Calculated properties

r2SCAN+D3 gives Ca(ClO4)2·4H2O [P-1] a density of 2.18 g/cm³ and an energy above competing phases of 34 meV/atom. Measurements on it find a density of 2.1 g/cm³.

HSE06 predicts that Mg2PbF6 [C2/m] has a calculated least direct gap of 6.49 eV, a density of 4.67 g/cm³ and an energy above competing phases of 19 meV/atom.

PBE gives SrLiSb [Pnma] a volume of 27.7 Å³/atom. Experimentally, it has a volume of 27.29 Å³/atom (diffraction).

r2SCAN+U predicts that Al2VO4(PO4) [P3121] has a calculated least direct gap of 4.08 eV.